First-principles data

According to HSE06, ordered GaP$_{0.5}$As$_{0.5}$ in P3m1 has a theoretical E$_g$ (direct) of 1.698 eV. When GaP0.5As0.5 (alloy, F-43m) is measured, the smallest direct gap is 2.04 eV (polycrystal, 1e+17 carriers per cm³, 300 K, electroreflectance).

At the PBEsol level, GaB$_3$P$_2$Sb$_2$ in Cmm2 (remark: doubtful: differences from other cells or methods may come from unequal k-meshes, smearings or other settings) shows an α$_V$/3 (300 K) of 4.466 ppm/°C and a mean Gruneisen parameter ⟨γ⟩ (300 K) of 0.747.

According to r2SCAN, Gd$_3$GaO in Pm-3m (remark: not the ground state) has an atomic volume of 21.6 Å3/atom.

According to r2SCAN, ordered In$_{0.5}$Ga$_{0.5}$N in R3m (under an applied pressure of 8 GPa) has a lattice parameter a of 3.305 Å, a lattice constant c of 16.38 Å, a calculated density of 6.833 g/cm³, a mean nearest-neighbour distance of 1.968 Å, a minimum first-shell distance around In of 2.083 Å and a maximum distance from In to its first-shell neighbors of 2.140 Å.

At the OFR2 level, Pb$_2$MgSnTe$_4$ in R-3m shows a m$_e$* of 0.17 m0.

According to LDA, NaIrS$_2$ in P6$_3$/mmc (remark: doubtful: it includes the strain energy of another functional's geometry) has a formation energy of -0.79 eV per atom.

At the rMS-RPBEl level, Ba2Sc2Ag2S4TeSe in Amm2 shows a formation energy of -1.40 eV per atom.

According to r2SCAN, LiCuAl$_2$O$_4$ in R-3m (SL with (m, n) = (2, 2)) has a formation energy of -2.56 eV per atom.

According to r2SCAN-L, Hf3SnO8 in P-43m has an atomic volume of 11.0 Å3/atom.

According to r2SCAN+rVV10, FeAuF6 in R-3 (remark: doubtful) has a hole effective mass (harmonic mean over directions) of 1.511 m0.

According to r2SCAN, AgAlSe2 in P-4m2 has an atomic volume of 24.5 Å3/atom. Experiment gives AgAlSe2 (I-42d) a volume of 23.83 Å³/atom (diffraction).

According to PBEsol, MoNi in Pmma has an atomic volume of 12.7 Å3/atom.

At the PET-MAD-S 1.6 (machine-learned potential) level, TiNbZn$_2$ in P4/mmm (uniaxial [100] strain of -1%) shows an atomic volume of 15.4 Å3/atom.

According to PBEsol, Mg$_2$ScWSO$_5$ in P1 has a bulk modulus B$_0$ of 141 GPa.

At the LDA level, BaCaPBr in R-3m shows a formation energy of -1.79 eV per atom.

At the MACE-MPA-0 (machine-learned potential) level, LaCuSb in P6$_3$/mmc shows a frequency of the lowest Γ-point optical mode (negative values denote imaginary frequencies) of 42.11 cm⁻¹.